Calculated properties

Calculations on MgHgZn₂Te₄ (P3m1) with DFT-HSE06 yield a computed minimum direct band gap of 1.298 eV and a harmonic mean of the directional hole effective masses of 0.263 mₑ.
With HSE06+D3, we obtain for a sheet of ZrSe2 (P63mc) (4 layers) a computed minimum direct band gap of 1.773 eV and a harmonic mean of the directional hole effective masses of 0.197 mₑ. Experimentally, bulk ZrSe2 (P-3m1) has a smallest direct gap of 1.61 eV.
Calculations on the ZrTiNi₂Ge₂(11-20) surface (R3m) (4.0 Å film) with DFT-HSE06 yield a computed minimum direct band gap of 0.810 eV.
With HISS, we obtain for RaBe₂P₂ (I4/mmm) a computed minimum direct band gap of 1.376 eV and a harmonic mean of the directional hole effective masses of 0.272 mₑ.
Calculations on an atomically thin sheet of Nb₃TeCl₇ (P-3m1) (2 layers) with DFT (LDA) yield a computed minimum direct band gap of 0.685 eV.
With PBEsol+D4, we obtain for the (11-20) surface of Mg2SeTe (R-3m) (8.0 Å film) a computed minimum direct band gap of 1.056 eV.
Calculations on the tetragonal thallium monosulfide(100) surface (I4/mcm) (7.7 Å film) with DFT-HSE06 yield a computed minimum direct band gap of 2.131 eV. Experiment gives bulk TlS (α-NaFeO2 type, R-3m) an optical gap of 1.0 eV (normal conditions, approximate, optical absorption).
With r2SCAN+rVV10, we obtain for the BaAgBiTe₃(010) surface (P2₁/m) (4.5 Å film) a computed minimum direct band gap of 1.630 eV.